DFT results

## orthorhombic Cu1 Ge2 Se1 Te2 (space group Imm2, No. 44)
PET-OMat-S (machine-learned potential) results
average volume per atom: 25.9 Å^3/atom

## monoclinic O1 Ta6 (space group C2/m, No. 12)
PET-MAD-S 1.6 (machine-learned potential) results
average volume per atom: 16.3 Å^3/atom

## BaSiOSe2 (space group P212121)
r2SCANh results
average volume per atom: 25.3 Å^3/atom

## rhombohedral Ir4 Mg3 V1 (space group R3̄m, No. 166)
SevenNet-0 (machine-learned potential) results
average volume per atom: 14.8 Å^3/atom

## trigonal Fe3 In4 Mn2 (space group P3̄m1, No. 164), at 12 GPa
rVV10 results
average volume per atom: 15.0 Å^3/atom

## tetragonal C1 Co2 Mg1 Ru1 (space group P4/mmm, No. 123), -3% biaxial strain in the (001) plane
r2SCAN results
remark: doubtful
average volume per atom: 11.0 Å^3/atom

## monoclinic O3 Pb1 V1 (space group P2₁/m, No. 11), spins ferromagnetic
PBEsol results
average volume per atom: 14.7 Å^3/atom
lab value: O3 Pb1 V1 (P4mm): volume 13.45 Å³/atom (90 K, diffraction)

## ZnGe2O5 (space group P-1)
PBEsol results
average volume per atom: 10.5 Å^3/atom